Calculated properties

HSE06 gives M-YTaO4 (C2/c) (+3% uniaxial strain along [100]) a lattice constant a of 7.175 Å, a lattice constant b of 10.91 Å, a lattice constant c of 5.097 Å, a density of 7.485 g/cm³, a mean distance to the nearest neighbour of 1.958 Å and a shortest distance from O to its first shell of neighbours of 1.861 Å. Experiment gives YTaO4 (C2/c) b = 10.931 Å (powder X-ray diffraction, on the paper's own axes). Experiment gives unstrained YTaO4 (phase not stated) a density of 7.5 g/cm³ (Nb-activated phosphor).